First-principles data

Crystal & Symmetry & Functional & Result & measured \\
\hline
HgI$_4$In$_2$Pb & C2/m, monoclinic & HSE06 & calculated minimum direct band gap 1.84 eV; calculated band gap including spin-orbit coupling 1.28 eV; calculated lowest direct bandgap including spin-orbit interaction 1.62 eV & - \\
N$_2$OZr$_2$ & P1, triclinic & HSE06 & calculated minimum direct band gap 2.89 eV; calculated band gap including spin-orbit coupling 2.80 eV & - \\
Ag$_2$Cl$_6$CrNa & P2$_1$/c, monoclinic & r²SCAN+U & calculated minimum direct band gap 1.93 eV & - \\
CsS$_8$Y$_5$ & C2/m, monoclinic & HSE06 & calculated minimum direct band gap 3.20 eV; calculated band gap including spin-orbit coupling 3.07 eV & - \\
Cs$_2$Gd$_2$SSe$_3$ & P3m1, trigonal & HSE06 & calculated minimum direct band gap 2.63 eV & - \\
O$_{12}$Sc$_6$Se & R$\bar{3}$, rhombohedral & r²SCAN & calculated minimum direct band gap 3.36 eV & - \\
In$_2$S$_2$Se & I4$_1$md, tetragonal & GW (G0W0@r²SCAN) & calculated minimum direct band gap 3.21 eV; quasiparticle renormalization factor Z at the VBM 0.76; renormalisation factor Z at the conduction-band minimum 0.80; calculated band gap including spin-orbit coupling 3.16 eV; calculated lowest direct bandgap including spin-orbit interaction 3.16 eV & - \\
AuClI$_2$Rb$_4$ & P2/m, monoclinic & HSE06 & calculated minimum direct band gap 3.96 eV; calculated band gap including spin-orbit coupling 3.89 eV; calculated lowest direct bandgap including spin-orbit interaction 3.89 eV & - \\
MnSbSe₂Br & Pnma & HSE06 & calculated minimum direct band gap 2.28 eV; calculated band gap including spin-orbit coupling 1.96 eV & - \\
cubic perovskite AgNbO$_3$ & - & HSE06 & calculated minimum direct band gap 3.02 eV; calculated band gap including spin-orbit coupling 2.70 eV & AgNbO3 (Pbcm): optical gap = 2.8 eV (roughly, at an unstated temperature, by optical absorption, on a polycrystal); AgNbO3 (phase not stated): band gap = 2.9 eV \\
Mg$_2$O$_6$ScU & R3, rhombohedral & HSE06 & calculated minimum direct band gap 4.04 eV & - \\
Rb2USe3S & Immm & HSE06 & calculated minimum direct band gap 0.98 eV; calculated band gap including spin-orbit coupling 0.58 eV; calculated lowest direct bandgap including spin-orbit interaction 0.58 eV & - \\
ZnC4N2S4O8F12 & P21/c & HSE06 & calculated minimum direct band gap 7.66 eV; calculated band gap including spin-orbit coupling 7.63 eV & - \\
LiGaMo2O8 & P-1 & r²SCAN & calculated minimum direct band gap 4.00 eV & - \\
PbAlCl5 & C2/c & HSE06 & calculated minimum direct band gap 4.07 eV; calculated band gap including spin-orbit coupling 3.25 eV; calculated lowest direct bandgap including spin-orbit interaction 3.25 eV & - \\
Na2Hf(BO3)2 & R-3 & HSE06 & calculated minimum direct band gap 6.83 eV; calculated band gap including spin-orbit coupling 6.64 eV; calculated lowest direct bandgap including spin-orbit interaction 6.83 eV & - \\
Br$_6$K$_3$Sn & R$\bar{3}$, rhombohedral & r²SCAN+rVV10 & calculated minimum direct band gap 0.46 eV; calculated band gap including spin-orbit coupling 0.38 eV & - \\
RbCuZrTeS2 & Cmcm & HSE06 & calculated minimum direct band gap 0.37 eV; calculated band gap including spin-orbit coupling 0.32 eV; calculated lowest direct bandgap including spin-orbit interaction 0.32 eV & - \\
CaAg2GeSe4 & I222 & HSE06 & calculated minimum direct band gap 0.72 eV; calculated band gap including spin-orbit coupling 0.62 eV; calculated lowest direct bandgap including spin-orbit interaction 0.72 eV & - \\
Ba$_2$GeTe$_5$ & Cm, monoclinic & HSE06 & calculated minimum direct band gap 0.83 eV; calculated band gap including spin-orbit coupling 0.61 eV; calculated lowest direct bandgap including spin-orbit interaction 0.83 eV & - \\
O$_4$Rb$_3$U & Cmmm, orthorhombic & HSE06 & calculated minimum direct band gap 2.80 eV & - \\
AlCrO$_6$Sn & P4$_2$nm, tetragonal & HSE06 & calculated minimum direct band gap 1.12 eV & - \\
C$_{13}$H$_{11}$BrO$_5$ & P$\bar{1}$, triclinic & HSE06 & calculated minimum direct band gap 3.31 eV; calculated band gap including spin-orbit coupling 3.31 eV & - \\
AcKS$_4$Sn & P2$_1$/m, monoclinic & HSE06 & calculated minimum direct band gap 3.30 eV; calculated band gap including spin-orbit coupling 3.22 eV; calculated lowest direct bandgap including spin-orbit interaction 3.29 eV & - \\